Calculations on Te in R-3 (at 1.5 GPa) with WC yield an atomic volume of 32.2 A^3/atom. Measurements on Te (P3121) at ambient pressure find a volume of 33.94 Å³/atom (diffraction). With r2SCAN, we obtain for MgLaScCd in F-43m (-1% uniaxial strain along [100]) an atomic volume of 26.6 A^3/atom. Calculations on Sr4TeSe3 in #123 with SevenNet-l3i5 (machine-learned potential) yield an atomic volume of 33.0 A^3/atom. With PET-OMat-S (machine-learned potential), we obtain for V2Pb in I4/mmm an atomic volume of 17.0 A^3/atom.